DFT results

formula	space group	case	experimental value	theory	remark	calculated band gap [eV]
ordered Hf₀.₅Ti₂.₅MoGa₂	C2/m	-	-	r2SCAN meta-GGA	-	0.00
GeSc₂Se₄	R3m	-	-	HSE03	-	0.34
CdIn₂Se₄	P4̄2m	-	band gap 1.61 eV (pseudocubic, 300 K, indirect, optical)	HSE06 hybrid DFT	-	1.78
Sr2RuAlO6	Fm-3m	-	-	HSE06 hybrid DFT	not the ground state	1.83
ZrAgCd₂	P4/mmm	with the lattice vectors of ZrAgIn₂	-	DFT (PBEsol)	-	0.00
AgIn₅S₄Se₄	P4̄2m	-	-	HSE06 hybrid DFT	-	1.20
AgCuAl2Se4	I-42m	-	-	DD-RSH-CAM	-	2.07
Ti₂Mo₂CN	Imm2	-	-	r2SCAN meta-GGA	-	0.00
Hf₂Sn₃S₁₀	P3̄m1	under +3.6% shear between [112̄0] and [0001]	-	DD-r2SCANH+SOC	-	2.19
Al₂ZrO₅	Cmcm	-1% (001) biaxial strain	-	GW (G0W0@r2SCAN)	-	7.19
InSn	P4/mmm	+1% uniaxial strain along [100]	unstrained InSn (phase not stated): band gap 0 eV (a metal, no gap)	HSE06 hybrid DFT	-	0.00
Sr₂YAgTe₄	P2/m	-	-	HSE06 hybrid DFT	-	1.18
Li₆Br₂I₃Cl	P1	-	-	GW (G0W0@PBEsol)	-	6.20
Cu2CdSnSeTe3	Cm	+3% uniaxial strain along [010], other dimensions held	-	AM05	-	0.00
Mg2GaSi	Amm2	-2.25% uniaxial strain along [100], other dimensions held	-	r2SCAN meta-GGA	-	0.00
SrCO₃	R3m	-	-	DD-r2SCANH	-	8.46
Sr5MgO6	C2/m	+1% biaxial strain in the (100) plane	-	optB88-vdW	-	3.45
ordered In₀.₇₅Ga₀.₂₅P	P4̄3m	-	In0.75Ga0.25P (P63mc): band gap 1.6 eV (nanostructure, 10 K, photoluminescence assigned to band-to-band emission)	PBEsol+D3(BJ)	-	0.71
TiTa₂Nb₃	P4/mmm	-1.5% axial strain in the [110] direction	-	OFR2	-	0.00
rock-salt PbSe	-	under +3% shear between [110] and [001]	unstrained PbSe (halite, Fm-3m): band gap 0.27 eV	DFT (PBEsol)	-	0.00
BaPtZn₂Sn	I4mm	-	-	HSEsol	-	0.00
ZrS₂	Fd3̄m	-	ZrS2 (1T octahedral layered, P-3m1): band gap 1.68 eV	r2SCANh	-	1.30
CdRhNiIn	F-43m	-	-	HISS	-	0.00
Pd2P4SO11	P2	-	-	r2SCANh	-	3.14
ordered CsZnAs₀.₇₅P₀.₂₅	Imm2	-	-	evGW0@r2SCAN	-	0.99
HfZrGa	P4/nmm	-	-	HSE06 hybrid DFT	-	0.00
ordered Ge₀.₆₂₅Si₀.₃₇₅	R3m	+1.2% axial strain in the [112̄0] direction	-	SCAN+rVV10	-	0.61
SrS3	Pc	-	-	Hartree-Fock	-	8.91
wurtzite-derived ZnSiN₂	-	-	-	HISS	-	5.79
Li₂Cu	P4/mmm	-	-	r2SCAN-L	-	0.00
CdTl4Sb4S	R3m	-	-	r2SCAN meta-GGA	-	0.00
wurtzite BeO	P6₃mc	under +3.6% shear between [112̄0] and [0001]	unstrained BeO (P63mc): band gap 10.6 eV	DD-RSH-CAM	-	11.59